Benchmark for YbCoB5O10 (P21/c)

Volume. Calculations give 8.85 Å³/atom with r2SCAN+U. Experiment gives 8.96 Å³/atom (diffraction).